Computed values

NiCu2 [P-3m1] / r²SCAN (remark: without LO-TO splitting) / top zone-centre optical mode: 262 cm-1
Sr2CuAl [R3m], keeping the Sr2PtAl lattice / PBEsol (remark: without LO-TO splitting) / top zone-centre optical mode: 266 cm-1
LaInF6 [Fm-3m], +2% biaxial strain in the (001) plane / HSE06 (remark: without LO-TO splitting) / top zone-centre optical mode: 559 cm-1
ordered Cd0.25Hg0.75Te [I-42m], [001]–[110] shear strain: +4.5% / PBEsol (remark: without LO-TO splitting) / top zone-centre optical mode: 150 cm-1
YTiC [P4/nmm] / HSE06 (remark: without LO-TO splitting) / top zone-centre optical mode: 724 cm-1
K2Li4BiSb [Pmm2], -1.5% uniaxial strain along [001] / MACE-MPA-0 (machine-learned potential) (remark: without LO-TO splitting) / top zone-centre optical mode: 375 cm-1
Ge3Te4 [R-3m], on the lattice of Sn3Te4 / rVV10 (remark: without LO-TO splitting) / top zone-centre optical mode: 157 cm-1
KAg3SnSe4 [P-43m] / GAM (remark: without LO-TO splitting) / top zone-centre optical mode: 216 cm-1
LiBrF2 [P63/mmc] / r²SCAN (remark: without LO-TO splitting) / top zone-centre optical mode: 527 cm-1
Ca4YScSe6 [C2/m] / r²SCAN (remark: without LO-TO splitting) / top zone-centre optical mode: 230 cm-1
ordered In0.25Ga0.5Al0.25Sb0.5As0.5 [Cm] / SevenNet-0 (machine-learned potential) (remark: without LO-TO splitting) / top zone-centre optical mode: 296 cm-1
CsScCdI6 [P312] / HSE06 (remark: without LO-TO splitting) / top zone-centre optical mode: 220 cm-1
rock-salt SrO [Fm-3m], -0.8% biaxial strain in the (001) plane / PBEsol (remark: without LO-TO splitting) / top zone-centre optical mode: 224 cm-1; vs experimental value: unstrained SrO (Fm-3m): highest zone-centre phonon = 224 cm⁻¹
SrZrAu2Zn2 [P-3m1] / HSE06 (remark: without LO-TO splitting) / top zone-centre optical mode: 188 cm-1
TiZnAl [P-6m2] / HSE06 (remark: without LO-TO splitting) / top zone-centre optical mode: 359 cm-1
wolframite-type NiMoO4, +2% biaxial strain parallel to (010) / HSE06 (remark: not the ground state; without LO-TO splitting) / top zone-centre optical mode: 882 cm-1; vs experimental value: unstrained NiMoO4 (P2/c): highest zone-centre phonon = 852 cm⁻¹ (polycrystal, 295 K, Raman spectroscopy)
AgScI4 [I-4], pressure: 3 GPa / r²SCAN+D3(BJ)-ATM (remark: without LO-TO splitting) / top zone-centre optical mode: 278 cm-1
Na2TeCl4I2 [I4/m] / PBEsol (remark: without LO-TO splitting) / top zone-centre optical mode: 266 cm-1
Cd3ZnS3Se [P3m1] / LDA (remark: without LO-TO splitting) / top zone-centre optical mode: 333 cm-1
A15 V3Sn [Pm-3n] / HSE06 (remark: without LO-TO splitting) / top zone-centre optical mode: 271 cm-1
AgBiOSe [P4/nmm], +3% biaxial strain parallel to (110) / HSE06 (remark: without LO-TO splitting) / top zone-centre optical mode: 410 cm-1
B11 TiAg [P4/nmm], +2.4% uniaxial strain along [110], other dimensions held / EAM (force field) (remark: without LO-TO splitting) / top zone-centre optical mode: 250 cm-1
CsLiSeO4 [F-43m] / r²SCAN (remark: without LO-TO splitting) / top zone-centre optical mode: 911 cm-1
Cd2HgCu2S5 [R3m] / MACE-MPA-0 (machine-learned potential) (remark: without LO-TO splitting) / top zone-centre optical mode: 285 cm-1
tetragonal Fe2B [I4/mcm], pressure: 8 GPa / r²SCAN (remark: without LO-TO splitting) / top zone-centre optical mode: 604 cm-1
Cd5HgS4Te2 [P3m1] / Stillinger-Weber (force field) (remark: without LO-TO splitting) / top zone-centre optical mode: 362 cm-1
GaBAs2 [R3m], at 5 GPa / MACE-MPA-0 (machine-learned potential) (remark: without LO-TO splitting) / top zone-centre optical mode: 412 cm-1
WMoSiGe3 [Cm] / PBEsol (remark: without LO-TO splitting) / top zone-centre optical mode: 349 cm-1
Cu3SbS4 [P-43m], +1.2% uniaxial strain along [111] / PBEsol (remark: without LO-TO splitting) / top zone-centre optical mode: 310 cm-1; vs experimental value: Cu3SbS4 (I-42m): highest zone-centre phonon = 344 cm⁻¹ (film, Raman)
Cs3CuF6 [P-1], pressure: 4 GPa / SevenNet-l3i5 (machine-learned potential) (remark: doubtful; without LO-TO splitting) / top zone-centre optical mode: 484 cm-1
KNaLiSb [R3m] / PET-OMat-S (machine-learned potential) (remark: without LO-TO splitting) / top zone-centre optical mode: 287 cm-1
LiBa4AgC2O10 [I-42m] / PBEsol (remark: without LO-TO splitting) / top zone-centre optical mode: 1415 cm-1